Computed values

Compound, Space group, Case, experiment, Method, Result
ordered Hf₀.₂₅Zr₀.₂₅Ti₀.₅O₂, "Pmm2, orthorhombic", +4.5% shear strain between [001] and [010], -, DFT-PBEsol, hole eff. mass (directional harmonic avg.) 1.753 m0; energy relative to the unstrained structure 2.248 meV/atom; shear stress σ_s 1.314 GPa
BaPd2PAs, P4mm, -, -, PET-OMat-S (machine-learned potential), elastic tensor component C44 22.94 GPa
Ta3Nb3V2N8, P3m1, -1.6% biaxial strain in the (0001) plane, -, DFT-PBEsol, lattice parameter along the a axis 2.843 Å; lattice parameter c 22.57 Å; ρ_calc 10.89 g/cm^3; average nearest-neighbor distance ⟨d_NN⟩ 2.151 Å; minimum distance from N to its nearest neighbors 2.084 Å; maximum first-shell bond length around nitrogen 2.194 Å
hexagonal InN, -, -, "C12 104 GPa (wurtzite, 300 K); InN (P63mc): C11 225 GPa (film, grazing-incidence inelastic x-ray scattering), C13 108 GPa (film, grazing-incidence inelastic x-ray scattering), C33 265 GPa (film, grazing-incidence inelastic x-ray scattering)", MACE-MPA-0 (machine-learned potential), shear modulus (VRH average) 52.08 GPa; E_VRH 135.4 GPa; elastic tensor component C11 189.4 GPa; elastic tensor component C12 87.86 GPa; elastic tensor component C13 69.49 GPa; elastic tensor component C33 183.2 GPa
ordered Cd₀.₅Zn₀.₅Sc₂O₄, "F4̄3m, cubic", -, -, DFT-PBE, calculated E_g 2.9 eV
L12 PtAu₃, -, +0.5% uniaxial strain along [111], -, revPBE, calculated E_g 0.0 eV
rock-salt YBi, -, -, -, r2SCAN+rVV10, VRH Poisson's ratio 0.245; polycrystalline longitudinal sound velocity 3.728 km/s; isotropic aggregate V_S 2.166 km/s; Debye temperature (elastic) 227.3 K
SrAg2Al2, I4/mmm, -, -, revPBE, "near-Fermi-level density of states (DOS, window half-width ≈ 0.2 eV) 0.463 states/eV per atom"